Calculated properties

[GGA-PBEsol] ordered YAs0.5P0.5 (space group P4/mmm): volume = 22.9 Å³ per atom
[GGA-PBEsol] C (space group Fd-3m): volume = 5.6 Å³ per atom; vs observed: volume 5.67 Å³/atom (303 K, diffraction)
[GGA-PBEsol] fcc Al: volume = 16.2 Å³ per atom; vs observed: volume 16.41 Å³/atom (diffraction)
[PET-OMat-S+D3(BJ) (machine-learned potential)] Sr2NI (space group R-3m): volume = 26.4 Å³ per atom; vs observed: volume 26.83 Å³/atom (diffraction)
[SevenNet-0 (machine-learned potential)] β-brass (CuZn) (space group Pm-3m), +2% biaxial strain in the (111) plane: volume = 13.2 Å³ per atom; vs observed: unstrained CuZn (Pm-3m): volume 12.77 Å³/atom (diffraction)
[r²SCAN] zinc-blende BAs, pressure: 12 GPa: volume = 12.7 Å³ per atom; vs observed: BAs (F-43m) at ambient pressure: volume 13.63 Å³/atom (diffraction)
[GGA-PBEsol] AgCuIn3 (space group P3m1): volume = 20.6 Å³ per atom
[GGA-PBEsol] Y2AsPO8 (space group I-4m2): volume = 12.5 Å³ per atom
[PET-OMAD-S (machine-learned potential)] SiC (space group P3m1), +1% strain applied along the [1-100] axis: volume = 10.8 Å³ per atom; vs observed: unstrained SiC (R3m): volume 10.34 Å³/atom (diffraction)
[DFT-LDA] rock-salt CaS (space group Fm-3m), +0.8% biaxial strain in the (001) plane: volume = 22.0 Å³ per atom; vs observed: unstrained CaS (Fm-3m): volume 23.03 Å³/atom (diffraction)
[GGA-PBE] TiWGe2 (space group P4mm): volume = 15.8 Å³ per atom
[PET-OMAD-S (machine-learned potential)] Na4HF3 (space group Pm-3m): volume = 12.8 Å³ per atom
[GGA-PBEsol] B2 CoAl (space group Pm-3m): volume = 11.2 Å³ per atom
[DFT-LDA] PdAsSe (space group P2_13): volume = 18.3 Å³ per atom; vs observed: volume 18.87 Å³/atom (diffraction)
[PW91] antifluorite Na2Te, pressure: 1.5 GPa: volume = 30.6 Å³ per atom; vs observed: Na2Te (Fm-3m) at ambient pressure: volume 32.60 Å³/atom (diffraction)
[r²SCAN] Na3As-type Li3P, (11-20) plane strained biaxially by +2%: volume = 15.3 Å³ per atom; vs observed: unstrained Li3P (P63/mmc): volume 14.63 Å³/atom (167 K, diffraction)